NbRuB (P-62m) by PBE => average volume per atom 12.3 Å³/atom
Bi-IV (Cmce), -0.75% biaxial strain in the (100) plane by PET-OMat-S (machine-learned potential) => average volume per atom 32.3 Å³/atom [measured: unstrained Bi (R-3m): volume 35.39 Å³/atom (diffraction)]
In₂PI (R3m), 2 GPa by PBE+D3(BJ) => average volume per atom 31.0 Å³/atom
TaNbRu₅Ir (Pmm2) by AM05 => average volume per atom 14.3 Å³/atom
SbFeSe₃ (R3), -0.8% [112̄0] uniaxial strain by SevenNet-0 (machine-learned potential) => average volume per atom 21.2 Å³/atom
sudovikovite (platinum diselenide) by optB88-vdW => average volume per atom 22.2 Å³/atom [measured: volume 20.18 Å³/atom (diffraction)]
Mo4SSe7 (Cm) by GFN1-xTB (tight binding) (remark: doubtful: it relaxed to a cell whose proportions differ from the given one's by over 8%) => average volume per atom 20.0 Å³/atom
Mg₁₀TlGa (C2), (001) plane strained biaxially by -3% by PBE => average volume per atom 22.0 Å³/atom